First-principles data

B₃N₂As (#155); GFN1-xTB (tight binding) (remark: doubtful: it relaxed to a cell whose proportions differ from the given one's by over 8%); lowest zone-center optical phonon frequency (negative if imaginary): 31.43 cm⁻¹
Ti3Pt4 (I4/mmm); PET-MAD-S 1.6 (machine-learned potential); lowest zone-center optical phonon frequency (negative if imaginary): 57.01 cm⁻¹
Zr₄C₂SbP (#187); hybrid DFT (HSE06); lowest zone-center optical phonon frequency (negative if imaginary): 85.75 cm⁻¹
CuAu-ordered CuInS2 (P-4m2), +0.5% biaxial strain in the (001) plane; DFT (PBEsol); lowest zone-center optical phonon frequency (negative if imaginary): 65.43 cm⁻¹
ordered Al₁.₅Ga₀.₅SbBi (#42), -3% axial strain in the [010] direction; PET-OMat-S (machine-learned potential); lowest zone-center optical phonon frequency (negative if imaginary): 48.63 cm⁻¹
4H-stannic sulfide, shear strain of +0.75% between the [11̄00] and [112̄0] directions; r²SCAN+D3(BJ); lowest zone-center optical phonon frequency (negative if imaginary): 26.15 cm⁻¹
gamma′-trinickel aluminide, biaxially strained by -0.8% in the (001) plane; DFT (PBEsol); lowest zone-center optical phonon frequency (negative if imaginary): 214.4 cm⁻¹
GaAl₃AsBi₃ (#156), constrained to the GaAl₃AsSb₃ lattice; DFT (PBEsol); lowest zone-center optical phonon frequency (negative if imaginary): 17.70 cm⁻¹
WGe (#198), -1.5% axial strain in the [111] direction; DFT (r2SCAN); lowest zone-center optical phonon frequency (negative if imaginary): 83.41 cm⁻¹
Hf3Rh2Cu (P4/mmm); hybrid DFT (HSE06); lowest zone-center optical phonon frequency (negative if imaginary): 49.26 cm⁻¹
NiPtF6 (R-3), +1.5% biaxial strain in the (10-10) plane; hybrid DFT (HSE06); lowest zone-center optical phonon frequency (negative if imaginary): 125.4 cm⁻¹
cubic boron monoarsenide, -1% axial strain in the [001] direction; DFT (r2SCAN); lowest zone-center optical phonon frequency (negative if imaginary): 703.3 cm⁻¹; average κL at 300 K: 1403 W/(m K); κL (⊥ c, 300 K): 1415 W/(m K); c-axis lattice thermal conductivity at 300 K: 1380 W/(m K); mean κ_lat of the monoisotopic crystal at T = 300 K: 1646 W/(m K) [experimental value: unstrained BAs (F-43m): thermal conductivity 1160 W/(m K) (295 K, time-domain thermoreflectance); unstrained BAs (cubic, F-43m): thermal conductivity 1300 W/(m K); unstrained BAs (zincblende, F-43m): thermal conductivity 11.4 W/(cm K)]
Y₂VPt₃ (#166); DFT (PBEsol); lowest zone-center optical phonon frequency (negative if imaginary): 69.47 cm⁻¹
ordered Ga₀.₇₅Al₀.₂₅As₀.₇₅Sb₀.₂₅ (#160), shear strain of +1.2% between the [0001] and [11̄00] directions; DFT (r2SCAN); lowest zone-center optical phonon frequency (negative if imaginary): 44.61 cm⁻¹
CrSnO₂ (#194), biaxially strained by +0.75% in the (112̄0) plane; DFT (r2SCAN); lowest zone-center optical phonon frequency (negative if imaginary): 41.83 cm⁻¹
AgSbO₂ (#62); DFT (r2SCAN); lowest zone-center optical phonon frequency (negative if imaginary): 27.79 cm⁻¹; average ε∞: 5.454; polarization-averaged long-wavelength refractive index: 2.335
Pt₃Hg₂ (#164); HISS; lowest zone-center optical phonon frequency (negative if imaginary): 29.87 cm⁻¹
ordered KLiSe₀.₅Te₀.₅ (#99); PET-OMAD-S (machine-learned potential); lowest zone-center optical phonon frequency (negative if imaginary): 78.16 cm⁻¹; average κL at 300 K: 1.645 W/(m K); κL (⊥ c, 300 K): 1.968 W/(m K); c-axis lattice thermal conductivity at 300 K: 1.000 W/(m K); mean κ_lat of the monoisotopic crystal at T = 300 K: 1.676 W/(m K)
ZrPt₃B (#221); DFT (r2SCAN); lowest zone-center optical phonon frequency (negative if imaginary): -121.0 cm⁻¹
PbSnSSe (#10), biaxially strained by -1.6% in the (010) plane; MACE-MPA-0 (machine-learned potential); lowest zone-center optical phonon frequency (negative if imaginary): -70.68 cm⁻¹
LaNiRuSn₂ (#119); DFT (PBEsol); lowest zone-center optical phonon frequency (negative if imaginary): 81.03 cm⁻¹; basal-plane ρe-ph at 300 K: 56.50 μΩ-cm; ρc (phonon-limited, 300 K): 29.38 μΩ-cm; electron-phonon coupling strength λ: 0.430; electron mean free path (EMFP) at 300 K: 4.280 nm
RbIrS₂ (#164); DFT (PBEsol); lowest zone-center optical phonon frequency (negative if imaginary): 69.59 cm⁻¹; average ε∞: 8.888; polarization-averaged long-wavelength refractive index: 2.981
TaNb₂Bi₃ (#109); DFT (PBEsol); lowest zone-center optical phonon frequency (negative if imaginary): 33.86 cm⁻¹
SrSnO3 (C2/m); DFT (PBEsol); lowest zone-center optical phonon frequency (negative if imaginary): 59.17 cm⁻¹; average ε∞: 3.932; polarization-averaged long-wavelength refractive index: 1.983
YPd₂Ge₂ (#139), +1% axial strain in the [100] direction; PET-OMat-S (machine-learned potential); lowest zone-center optical phonon frequency (negative if imaginary): 75.98 cm⁻¹
ordered Cd₀.₇₅Zn₀.₂₅Se₀.₂₅Te₀.₇₅ (#25); Stillinger-Weber (force field); lowest zone-center optical phonon frequency (negative if imaginary): 55.65 cm⁻¹
Hf₃VC₄ (#139); DFT (PBEsol); lowest zone-center optical phonon frequency (negative if imaginary): 77.76 cm⁻¹
BaMgBiH (#129); hybrid DFT (HSE06); lowest zone-center optical phonon frequency (negative if imaginary): 54.86 cm⁻¹
MgTi2Cr (P4/mmm), on the lattice of MgTi2Mo; DFT (PBEsol); lowest zone-center optical phonon frequency (negative if imaginary): 108.2 cm⁻¹
PtAg3 (Pm-3m), +1% biaxial strain in the (111) plane; DFT (PBEsol); lowest zone-center optical phonon frequency (negative if imaginary): 113.6 cm⁻¹
ordered Cd₀.₂₅Zn₀.₇₅Se₀.₅Te₀.₅ (#160), uniaxially strained by +2.25% along [112̄0], zero transverse strain; DFT (PBEsol); lowest zone-center optical phonon frequency (negative if imaginary): 28.32 cm⁻¹
PdTeSe (#14), uniaxially strained by +1.6% along [010], zero transverse strain; rVV10; lowest zone-center optical phonon frequency (negative if imaginary): 52.29 cm⁻¹